{"compound": "Ta2O5", "space_group": "Pmm2, No. 25", "system": "(001) in-plane biaxial strain of +1%", "method": "DFT (PBE)", "calculated energy gap [eV]": 1.98, "expt.": "unstrained Ta2O5 (phase not stated): band gap 3.9 eV"}
{"compound": "Ba3SrNb2O9", "space_group": "P-3m1, No. 164", "system": "shear strain of +4.5% between the [1-100] and [11-20] directions", "method": "DFT (PBE)", "calculated energy gap [eV]": 2.96}
{"compound": "InGaAlAs3", "space_group": "Imm2, No. 44", "system": "under uniaxial strain of -1.5% in the [010] direction, other dimensions fixed", "method": "PBE+D3(BJ)", "calculated energy gap [eV]": 0.29}
{"compound": "BaAl2HfO6", "space_group": "I-42m", "method": "HSE06@PBE", "calculated energy gap [eV]": 5.14}
{"compound": "GaAlB2N4", "space_group": "P1, No. 1", "system": "P1-type order, 58% pairs of dissimilar atoms", "method": "MS2", "calculated energy gap [eV]": 3.37}
{"compound": "RhPd", "space_group": "P4/mmm, No. 123", "method": "DFT (PBEsol)", "calculated energy gap [eV]": 0.00}
{"compound": "Ruddlesden-Popper Sr2SnO4", "space_group": "I4/mmm, No. 139", "system": "(001) in-plane biaxial strain of -0.75%", "method": "HSE06@PBE", "calculated energy gap [eV]": 4.24, "expt.": "unstrained Sr2SnO4 (Cmce): optical gap 4.6 eV (roughly, at an unstated temperature, by optical absorption)"}
{"compound": "fluorite CdF2", "method": "HSE06@PBE", "calculated energy gap [eV]": 4.94, "expt.": "band gap 7.8 eV (an indirect gap, at an unstated temperature)"}
{"compound": "Ge2PtS3Se3", "system": "2D slab, +1% in-plane biaxial strain", "method": "DFT (PBE)", "calculated energy gap [eV]": 0.64}
{"compound": "ZrTiS6", "system": "2D slab", "method": "HSE06 hybrid DFT", "calculated energy gap [eV]": 1.49}
{"compound": "CsGeBrI2", "space_group": "Pm, No. 6", "system": "constrained to the CsGeClI2 lattice", "method": "optB88-vdW", "calculated energy gap [eV]": 0.47}
{"compound": "InAlMgO4", "space_group": "R3m, No. 160", "system": "shear strain of +1.5% between the [11-20] and [0001] directions", "method": "HSE06+D4", "calculated energy gap [eV]": 4.05}
{"compound": "InAgF2Cl2", "space_group": "P4mm, No. 99", "method": "r2SCAN meta-GGA", "calculated energy gap [eV]": 0.00}
{"compound": "AlAs", "space_group": "Fm-3m", "system": "on the lattice of AlP", "method": "WC", "calculated energy gap [eV]": 0.00, "expt.": "unstrained AlAs (F-43m): band gap 2.16 eV (approximate)"}
{"compound": "La2Sn2O7", "space_group": "Fd-3m, No. 227", "method": "PBE0@PBE", "calculated energy gap [eV]": 5.14, "expt.": "band gap 4.3 eV (pyrochlore)"}
{"compound": "MoSTe", "space_group": "Cm, No. 8", "system": "under uniaxial strain of +3% in the [001] direction", "method": "PBE0@PBE", "calculated energy gap [eV]": 1.54}
{"compound": "NbMoN2", "space_group": "P-6m2, No. 187", "system": "(0001) in-plane biaxial strain of -1%", "method": "r2SCAN meta-GGA", "calculated energy gap [eV]": 0.00}
{"compound": "Zr2SSe3", "system": "sheet", "method": "PBE0@PBE", "calculated energy gap [eV]": 2.12}
{"compound": "LaCuOSe", "space_group": "P4/nmm, No. 129", "system": "constrained to the LaCuOTe lattice", "method": "GW (G0W0@PBE)", "calculated energy gap [eV]": 1.53, "expt.": "unstrained LaCuOSe (ZrCuSiAs type, P4/nmm): band gap 2.8 eV"}
{"compound": "InAl2P3", "space_group": "I-4m2, No. 119", "method": "GW (G0W0@PBE)", "calculated energy gap [eV]": 2.22}
{"compound": "Ga3Al4P7", "space_group": "R3m", "system": "R3m order with 29% unlike pairs", "method": "HSE06 hybrid DFT", "calculated energy gap [eV]": 2.18}
{"compound": "HfTi3O8", "space_group": "P2, No. 3", "method": "DFT (PBEsol)", "calculated energy gap [eV]": 2.77}
{"compound": "YSc2InN4", "space_group": "I4/mmm, No. 139", "system": "under uniaxial strain of +2.25% in the [100] direction", "method": "revPBE", "calculated energy gap [eV]": 0.69}
{"compound": "CdMg2O3", "space_group": "Cm, No. 8", "method": "HSE06@PBE", "calculated energy gap [eV]": 2.75}
{"compound": "CdMnSeTe", "space_group": "Cm, No. 8", "system": "under uniaxial strain of -1.5% in the [100] direction", "method": "DFT (PBEsol)", "calculated energy gap [eV]": 0.44}
{"compound": "CrPbO4", "space_group": "Cmmm", "system": "on the lattice of CrSnO4", "method": "DFT (PBEsol)", "calculated energy gap [eV]": 0.00, "expt.": "unstrained CrPbO4 (monazite, monoclinic P21/n, P21/c): band gap 2.3 eV (optical absorption)"}
{"compound": "wurtzite BeO", "method": "r2SCAN meta-GGA", "calculated energy gap [eV]": 8.40, "expt.": "band gap 10.4 eV"}
{"compound": "TiO2", "space_group": "P42/nmc", "method": "GW (G0W0@PBE)", "calculated energy gap [eV]": 3.80, "expt.": "TiO2 (I41/amd): band gap 3.4 eV"}
{"compound": "Na2WO4", "space_group": "Fd-3m", "system": "+0.8% biaxial strain in the (001) plane", "method": "DFT (PBE)", "calculated energy gap [eV]": 4.88}
{"compound": "3R-MoS2", "space_group": "R3m", "system": "+1.2% uniaxial strain along [11-20]", "method": "DFT-LDA", "calculated energy gap [eV]": 0.68}
{"compound": "WMoSi4", "space_group": "P2", "system": "+1.5% biaxial strain in the (100) plane, other dimensions held", "method": "PBE0", "remark": "doubtful: the step to a band edge, which was taken from another method's bands, may not hold here", "calculated energy gap [eV]": 1.04}
{"compound": "In2AlGaSe6", "space_group": "Cm, No. 8", "method": "DFT (PBE)", "calculated energy gap [eV]": 0.50}